{"formula": "carbon dioxide", "sg": "P42/mnm", "case": "at 3 gigapascals", "xc": "SevenNet-0+D3(BJ) (machine-learned potential)", "volume [Å³ per atom]": 12, "observed": "CO2 (Pa-3) at ambient pressure: volume 14.82 Å³/atom (150 K, diffraction)"}
{"formula": "Cu2 Hf1 Mn1 S4", "sg": "I-42m", "case": "(010)-plane biaxial strain: -1%", "xc": "r2SCAN", "net moment [μB per atom]": 0.0}
{"formula": "Ag2GeS3", "sg": "Cc", "case": "-1.5% biaxial strain in the (001) plane", "xc": "PBEsol", "remark": "doubtful: the gap is so narrow that the bands may be inverted", "mean electron mass [electron masses]": 0.08}
{"formula": "C1 Ge7", "sg": "P-43m", "xc": "GFN1-xTB (tight binding)", "remark": "without LO-TO splitting", "top optical phonon [cm⁻¹]": 311}
{"formula": "Pb3 S5 Sn1 Zn1", "sg": "R3m", "xc": "HSE06", "calculated smallest direct gap [eV]": 1.190}
{"formula": "Mo2 Se8 Ta1 W1", "sg": "Imm2", "xc": "r2SCAN+D3(BJ)", "energy of formation [eV per atom]": -0.8}
{"formula": "Al1 As3 In3 N1", "sg": "P3m1", "xc": "MACE-MPA-0 (machine-learned potential)", "energy of formation [eV per atom]": -0.1}
{"formula": "Cu7 Pt5", "sg": "Cm", "case": "(001)-plane biaxial strain: -1.5%", "xc": "CHGNet 0.3.0 (machine-learned potential)", "volume [Å³ per atom]": 14}
{"formula": "H2 O1 Se1", "sg": "Pca21", "xc": "rev-vdW-DF2", "remark": "doubtful", "hole mass (harmonic mean over directions) [m_e]": 3.534}
{"formula": "Cd5 Hg3 S8", "sg": "P3m1", "xc": "PET-OMat-S+D3(BJ) (machine-learned potential)", "remark": "without LO-TO splitting", "top optical phonon [cm⁻¹]": 293}
{"formula": "C4H24Cl2N8NiO8Te4", "sg": "P-1", "xc": "rVV10", "volume [Å³ per atom]": 11}
{"formula": "Ga2 Pd5 Sr1", "sg": "Immm", "case": "(100)-plane biaxial strain: +2.4%", "xc": "HSE06", "volume [Å³ per atom]": 18}
{"formula": "HfZrB2", "sg": "P4/mmm", "case": "on the lattice of HfZrC2", "xc": "PBEsol", "calculated band gap [eV]": 0.0}
{"formula": "Ga1 Pb3 Pd2", "sg": "Fmm2", "xc": "HSEsol", "calculated band gap [eV]": 0.0}
{"formula": "Fe1 Lu1 N1 Se1", "sg": "P4/mmm", "xc": "PBEsol", "remark": "not the ground state", "calculated band gap [eV]": 0.0}
{"formula": "Mg4SnSiO8", "sg": "P3m1", "xc": "r2SCAN", "hole mass (harmonic mean over directions) [m_e]": 3.609}